Simulation summary

C8H4F3N (P2_1/c, monoclinic), carbon vacancy, position 4e, fractional coordinates 0.28, 0.59, 0.04, with the crystal's decomposition phases as atomic reservoirs | r2SCAN+rVV10 with HSE06 band edges (remark: further charges may be stable) | formation energy with Fermi level in mid gap 0.72 eV
chalcopyrite AGSe, magnesium incorporated on the gallium sublattice, in the growth limit that most favours this defect | r2SCAN with HSE06 band edges (remark: further charges may be stable) | formation energy with Fermi level at valence band top (charge +1) 1.52 eV | formation energy with Fermi level at valence band top (charge -1) 0.97 eV
(111)-oriented CaSrBa2Se4 surface (P2/m, monoclinic), outermost layer CaSrBa2Se4, subsurface CaSrBa2Se4, from the bulk band edges | HSE06 | electron affinity 2.15 eV
Zn(VxAl1−x)2O4 (x = 0.25) (I4_1/amd, tetragonal), randomly mixed alloy | r2SCAN+U | mixing energy 11.8 meV/atom | interaction parameter 0.220 eV per shared site | density 4.76 g/cm³ | volume above Vegard's law 0.3 %
CaSrP2 (P-62m, hexagonal), sulfur incorporated on the phosphorus sublattice, 4h position, fractional coordinates 1/3, 2/3, 0.31 | r2SCAN+rVV10 with HSE06 band edges | unpaired electrons (charge +1) 0.00 | unpaired electrons (charge 0) 1 | unpaired electrons (charge -1) 0.00
(010)-oriented SnPdAg2F8 surface (P-1, triclinic), outermost layer Ag, subsurface F | r2SCAN | outer atoms move out from slab middle (Ag) -1.00 Å
(10-11)-oriented Ga3Ni4Mn surface (R-3m, rhombohedral), outermost layer a half-occupied layer of Ga, subsurface Ni and Mn | r2SCAN | work function 4.29 eV
(310)-oriented ZrHf4N5 surface (I4/m, tetragonal), outermost layer ZrHf4N5, subsurface ZrHf4N5 | r2SCAN | outer atoms move out from slab middle (N) 0.08 Å | outer atoms move out from slab middle (Hf) -0.13 Å | outer atoms move out from slab middle (Zr) -0.11 Å
ZnxCr1−xTe (x = 0.867) (F-43m, cubic), randomly mixed alloy | r2SCAN+rVV10 | formation energy -0.46 eV per atom
HZO (Pc, monoclinic), magnesium incorporated on the hafnium sublattice paired with silicon incorporated on the hafnium sublattice, ordered alloy | HSE06 (remark: the host may rearrange around Mg_Hf–Si_Hf(0)) | binding energy (positive if they attract) (Mg_Hf(-1) + Si_Hf(+1) → Mg_Hf–Si_Hf(0)) 1.78 eV
Ta2Cu3Tl3S8 (C2, monoclinic), sulfur vacancy, 4c lattice site at (0.17, 1.0, 0.93) in reduced coordinates | r2SCAN+rVV10 with HSE06 band edges (remark: further charges may be stable) | zero phonon line (electron capture at charge +1) 1.57 eV | relaxation energy (electron capture at charge +1) 0.77 eV | mean phonon energy (electron capture at charge +1) 10 meV | lower bound on the Huang Rhys factor (electron capture at charge +1) 73.7 | classical barrier to nonradiative capture (electron capture at charge +1) 0.21 eV | emission peak if radiative (electron capture at charge +1) 0.81 eV
schafarzikite-type MgSb2O4, interstitial antimony | r2SCAN with HSE06 band edges (remark: further charges may be stable) | transition level above valence band (0/-1) 2.65 eV | transition level below conduction band (0/-1) 0.77 eV
InGaAs2 (I-42d), (101) surface, ending in half a plane of As over Ga, from the bulk band edges | HSE06 | ionization energy 4.90 eV
(001)-oriented Sc6BiS3 surface (P2_1/m, monoclinic), outermost layer Sc, subsurface S | r2SCAN | work function 3.05 eV
SrZnF4 (I41/a), neutral F vacancy, F-rich | r2SCAN | formation energy 5.83 eV
PdTe2 (P-3m1) | r2SCAN+rVV10 | volume 24.5 Å³ per atom; vs experiment: volume = 23.90 Å³/atom (113 K, diffraction)
Zn3CdSe4 (P-4m2, tetragonal), nitrogen incorporated on the selenium sublattice, Wyckoff site 2g, x = 0, y = 0.5, z = 0.62 | HSE06 | transition level above valence band (0/-1) 0.10 eV | transition level below conduction band (0/-1) 2.01 eV
(001)-oriented PdNi7Si8 surface (P-1, triclinic), outermost layer Ni3PdSi4, subsurface Ni4Si4 | r2SCAN | surface energy 1.82 J/m²
TiGeO4 (P2_1/c, monoclinic), interstitial hydrogen | DD-RSH-CAM (remark: further charges may be stable) | transition level above valence band (+1/0) 3.40 eV | transition level below conduction band (+1/0) 0.83 eV
LiTiO(PO4) (Pnma), (010) surface, ending in half a plane of Li over O | r2SCAN | empty surface states below conduction bottom 0.37 eV | tensile surface stress averaged over directions 0.3 N/m
(102)-oriented Yb2PbS4 surface (Pnma, orthorhombic), outermost layer Pb2S, subsurface S | r2SCAN+rVV10 | tensile surface stress averaged over directions 1.0 N/m
Al2O3, Sn migration by the interstitial mechanism, corundum, charge +4 | RPA+ on HSE06's orbitals (remark: 1 of the search's elastic bands or relaxations gave no result, which could hide a lower path; In r2SCAN a form with the displaced host atom further from the guest, or the host further rearranged, lies up to 0.4 eV below the lowest compact form; r2SCAN's value in the smaller cell, where this and the later corrections are taken, differs from the larger cell's by 0.21 eV; this method missed its lab check) | migration barrier (in all three dimensions) 3.99 eV
BaZnCO3F2 (P6_3/m, hexagonal), barium vacancy | r2SCAN with HSE06 band edges | zero phonon line (electron capture at charge -1) 5.45 eV | relaxation energy (electron capture at charge -1) 1.24 eV | mean phonon energy (electron capture at charge -1) 71 meV | lower bound on the Huang Rhys factor (electron capture at charge -1) 17.4 | classical barrier to nonradiative capture (electron capture at charge -1) 3.55 eV | emission peak if radiative (electron capture at charge -1) 4.20 eV
GaP1−xAsx (x = 0.509) (F-43m, cubic), randomly mixed alloy | r2SCAN | mixing energy 6.1 meV/atom | interaction parameter 0.049 eV per shared site | density 4.76 g/cm³ | volume above Vegard's law -0.1 %
(0001)-oriented GaPdHf surface (P-62c, hexagonal), outermost layer Hf3Pd, subsurface Pd and, on the other side, outermost layer Pd, subsurface 3 Ga | r2SCAN | mean surface energy 2.02 J/m² | mean tensile surface stress averaged over directions 1.3 N/m
cubic yttria, hafnium incorporated on the yttrium sublattice paired with the oxygen vacancy | r2SCAN | lowest energy found relative to the nearest pair (charge +3, 4.97 Å apart) 0.04 eV | lowest energy found relative to the nearest pair (charge +3, 5.23 Å apart) 0.12 eV
(001)-oriented Hg3SeS2 surface (Cc, monoclinic), outermost layer a half-occupied layer of Hg, subsurface SeS2 | r2SCAN+rVV10 | mean surface energy 0.66 J/m² | mean tensile surface stress averaged over directions 0.7 N/m
Bi4Au2Sr (Cmmm, orthorhombic) | r2SCAN+rVV10 | layer strain when freed -2.0 % | layer spacing in the crystal 9.44 Å | shortest contact between layers 3.91 Å
Sr6Sc2Al4O15 (C2), (201) surface, ending in half a plane of SrO over SrAlO, from the bulk band edges | HSE06 | ionization energy 5.82 eV
monoclinic ZrO2 (P21/c), Ge on Zr's site next to Mg on Zr's site | r2SCAN (remark: the host may rearrange around Ge_Zr–Mg_Zr(0)) | binding energy (positive if they attract) (Ge_Zr(0) + Mg_Zr(0) → Ge_Zr–Mg_Zr(0)) 0.68 eV
C-type lutetium pyrosilicate, interstitial oxygen | r2SCAN with HSE06 band edges (remark: further charges may be stable) | transition level above valence band (+2/+1) 0.35 eV | transition level below conduction band (+2/+1) 6.19 eV | transition level above valence band (+1/0) 1.19 eV | transition level below conduction band (+1/0) 5.35 eV | transition level above valence band (0/-2) 2.60 eV | transition level below conduction band (0/-2) 3.93 eV
Zn0.875Ni0.125O (P63mc), random alloy | r2SCAN | volume 11.8 Å³ per atom